Compound & Space group & Case & Functional & Remark & Result & experiment \\
\hline
ordered Al0.75Ga0.25P0.25As0.75 & R3m, No. 160 & - & PET-OMAD-S (machine-learned potential) & - & volume 22 Å³/atom & - \\
InGaB2N4 & I-42m & +0.8% biaxial strain in the (110) plane & PET-OMat-S (machine-learned potential) & - & energy relative to the unstrained cell 1.865 meV/atom; mean in-plane stress, positive in tension 3.961 GPa & - \\
OsAlCl6 & R-3m, No. 166 & in the OsTlCl6 lattice & PBEsol & - & highest zone-centre vibration of the computed cell 401.8 cm⁻¹; largest spin moment on one atom 1.567 μB & - \\
In2Al5P3Bi4 & R3m, No. 160 & in the In2Al5P3Sb4 lattice & PBEsol & without LO-TO splitting & highest zone-center phonon frequency 429 cm-1 & - \\
Mg2SiO4 & P-3m1, No. 164 & +1.2% strain applied along the [1-100] axis & LDA & - & calculated smallest direct gap 4.705 eV & unstrained Mg2SiO4 (forsterite, Pnma): band gap = 8.4 eV (single crystal) \\
TiGaSi & Cmcm, No. 63 & - & HISS & - & calculated band gap 0.0 eV & - \\
BiGeTe2 & R-3m, No. 166 & - & PBEsol & without LO-TO splitting & highest zone-center phonon frequency 148 cm-1 & - \\
orthorhombic Ba2SiO4 & Pnma, No. 62 & - & r2SCAN & - & volume 16 Å³/atom & volume = 15.84 Å³/atom (diffraction) \\
MoV2S6 & R-3, No. 148 & - & r²SCAN+rVV10 & - & volume 17 Å³/atom & - \\
CaAg2SiS4 & I222, No. 23 & - & PET-MAD-S 1.6+D3(BJ) (machine-learned potential) & - & bulk modulus 53 GPa & - \\
Si7C & P-4m2, No. 115 & pressurized to 5 GPa & GFN1-xTB (tight binding) & - & density of states within about 0.2 eV of the Fermi level 0.045 states/eV per atom & - \\
TaWMo2 & Cmmm & - & r²SCAN+D3(BJ)-ATM & - & density of states within about 0.2 eV of the Fermi level 0.398 states/eV per atom; mean Fermi velocity 7.627 10⁵ m/s & - \\